DFT results

isotropic Eliashberg theory in PBEsol gives AgO (P42/mmc) an isotropic Eliashberg Tc of 6.1 K.
isotropic Eliashberg theory in PBEsol gives tetragonal PtSrGeSb2 (I4mm) an isotropic Eliashberg Tc of 1.5 K.
isotropic Eliashberg theory in PBEsol predicts that tetragonal Au2BaGe2 (I4/mmm) has an isotropic Eliashberg Tc of 1.8 K.
isotropic Eliashberg theory in PBEsol predicts that cubic ZnMoTi2 (Fm-3m) has an isotropic Eliashberg Tc of 7.7 K.
isotropic Eliashberg theory in PBEsol gives BaCdSi (P-6m2) an isotropic Eliashberg Tc of 0.2 K.
When AlLa3 (Pm-3m) is measured, the superconducting temperature is 6.06 K (roughly, by heat capacity, on a single crystal). isotropic Eliashberg theory in PBEsol predicts that cubic AlLa3 (Pm-3m) has an isotropic Eliashberg Tc of 10.4 K.
isotropic Eliashberg theory in PBEsol predicts that tetragonal RhBaSi (P4/nmm) has an isotropic Eliashberg Tc of 0.0 K.
As measured, Rh3LaB2 (P6/mmm) has a superconducting temperature of 2.82 K (CaCu5 type). isotropic Eliashberg theory in PBEsol gives hexagonal Rh3LaB2 (P6/mmm) an isotropic Eliashberg Tc of 5.0 K.
isotropic Eliashberg theory in PBEsol predicts that trigonal PaCa2Si6 (P-3m1) has an isotropic Eliashberg Tc of 0.0 K.